Simulation summary

Calculations on Cd1 Sc4 Te7 (P-3m1) (in the unit cell of GeSc4Te7) with PBE0 yield a calculated band gap of 1.52 eV.
Calculations on antifluorite magnesium plumbide (uniaxial strain ∥ [001]: -3%) with EAM (force field) yield a lowest optical phonon at the zone centre (negative if imaginary) of 151.2 cm⁻¹.
With PBE, we obtain for a two-dimensional (2D) nanosheet of Bi2 Sn1 Te4 a mean in-plane Young's modulus of the sheet of 68.27 N/m.
With PBEsol, we obtain for CaLa3As3S (P-6m2) (remark: doubtful: the cell is unstable against strain in DFT) an elastic constant C11 of 48.58 GPa, an elastic constant C12 of 94.24 GPa, an elastic constant C13 of 16.33 GPa, an elastic constant C33 of 104.4 GPa and an elastic constant C44 of 16.71 GPa.
Calculations on BaSrZr2O6 (P4/mmm) with MACE-MPA-0+D3(BJ) (machine-learned potential) yield a volume of 14.9 Å³ per atom.
With PBE+rVV10L, we obtain for AgCu2Sn (Pmn21) (-0.5% biaxial strain in the (001) plane) a density of states within about 0.2 eV of the Fermi level of 0.284 states/eV per atom.
Calculations on Cu1 Rh2 (I4/mcm) (+1.5% (100) biaxial strain) with r²SCAN yield a net magnetic moment of 0.78 μB per atom.
With PBE, we obtain for Ge1 O6 Si2 (C2) (uniaxial strain ∥ [100]: -1%) a mean electron effective mass of 0.54 electron masses.
Calculations on Au3 Ir1 N1 (Pm-3m) (in the unit cell of IrCu3N) with PBE yield a density of states within about 0.2 eV of the Fermi level of 0.424 states/eV per atom.
With SevenNet-0 (machine-learned potential), we obtain for Co2 Si2 Zr1 (I4/mmm) (remark: without LO-TO splitting) a highest zone-center phonon frequency of 452 cm⁻¹.
With HSE06@PBE, we obtain for a two-dimensional (2D) nanosheet of Al2 S1 Se1 (remark: doubtful) an electron affinity of 3.55 eV.
Calculations on Co1 F9 Fe2 Rb3 (P4/mmm) with PBE+U yield a formation energy of -2.73 eV per atom.
With PBEsol, we obtain for Ge1 O8 Sn1 Ti2 (Pmmm) (+1.6% [001] uniaxial strain, lateral dimensions fixed) a hole mass (harmonic mean over directions) of 1.690 m_e, an energy relative to the unstrained cell of 3.606 meV/atom and a uniaxial stress, positive in tension of 6.613 GPa.
Calculations on Al5 As6 Ga1 (P31m) with PBEsol yield a volume of 22.9 Å³ per atom.
Calculations on CaPbTi2O6 (P4mm) (+2.4% uniaxial strain along [110]) with PBEsol yield a volume of 12.1 Å³ per atom.
With r2SCAN+rVV10, we obtain for BaAg2SnSe4 (I222) (+1.5% uniaxial strain along [001]) a calculated band gap of 0.48 eV. Experiment gives unstrained BaAg2SnSe4 (I222) a band gap of 1.42 eV (298 K, diffuse reflectance).